Simulation summary

* tetragonal CoIr3Ni2Si3 (I-4m2): PBEsol atomic volume 13.8 Å3/atom
* BeSO4 (I-4): PBE atomic volume 12.3 Å3/atom; vs experiment: volume = 11.59 Å³/atom (diffraction)
* monoclinic HfZr5N6 (P2/m): PET-OMat-S (machine-learned potential) atomic volume 12.1 Å3/atom
* rhombohedral NiPd (R-3m): PBEsol atomic volume 12.7 Å3/atom
* trigonal ordered Ga0.5Al0.5As (P3m1), P3m1 site ordering, fraction of unlike pairs = 17%: GFN1-xTB (tight binding) atomic volume 22.8 Å3/atom
* trigonal ordered HgS0.5Se0.5 (P3m1): PBE+D3 atomic volume 27.8 Å3/atom
* rhombohedral AsSbSe3 (R3m): PET-OMAD-S+D3(BJ) (machine-learned potential) atomic volume 22.8 Å3/atom
* rhombohedral Li16Sb2N8O (R-3): PET-OMat-S (machine-learned potential) atomic volume 9.9 Å3/atom
* LiYV3O8 (P3m1): PBE+U atomic volume 11.5 Å3/atom
* rhombohedral LiFe6Ge3Si (R3m), ε_[0001] = -1.2%, uniaxial: PBE atomic volume 12.6 Å3/atom
* Ga2SeS (P-6m2), at 1 GPa: PBE+D3(BJ) atomic volume 22.3 Å3/atom
* trigonal SnReTeO8 (P3m1): PBE+D3(BJ) atomic volume 17.3 Å3/atom
* orthorhombic ordered HgSnS1.5Te0.5 (Pmmm): PET-OMat-S (machine-learned potential) atomic volume 25.3 Å3/atom
* HfWRu2 (Pmmm): PBE atomic volume 16.1 Å3/atom
* BaSrTi2O6 (P4/mmm), -1.2% biaxial strain in the (100) plane: PBE atomic volume 12.5 Å3/atom
* tetragonal La3PrO4Cl4 (I4mm): PBE atomic volume 19.6 Å3/atom